Simulation summary

We ran r2SCAN on Ba2CdAs2 (Ibam, orthorhombic) and found that its volume per atom is 32.9 A^3/atom. In experiments on Ba2CdAs2 (Cmc21), the volume is 32.18 Å³/atom (150 K, diffraction).
When CaFe3Tc4O12 (Im-3, cubic) is calculated with r2SCAN, the total magnetic moment per atom is 0.00 μB per atom.
We ran r2SCAN+rVV10 on CsNa2Sb (P-3m1, trigonal) and found that its total magnetic moment per atom is 0.00 μB per atom.
When BiCdO2F (P21/m, monoclinic) is calculated with r2SCAN, the total magnetic moment per atom is 0.00 μB per atom.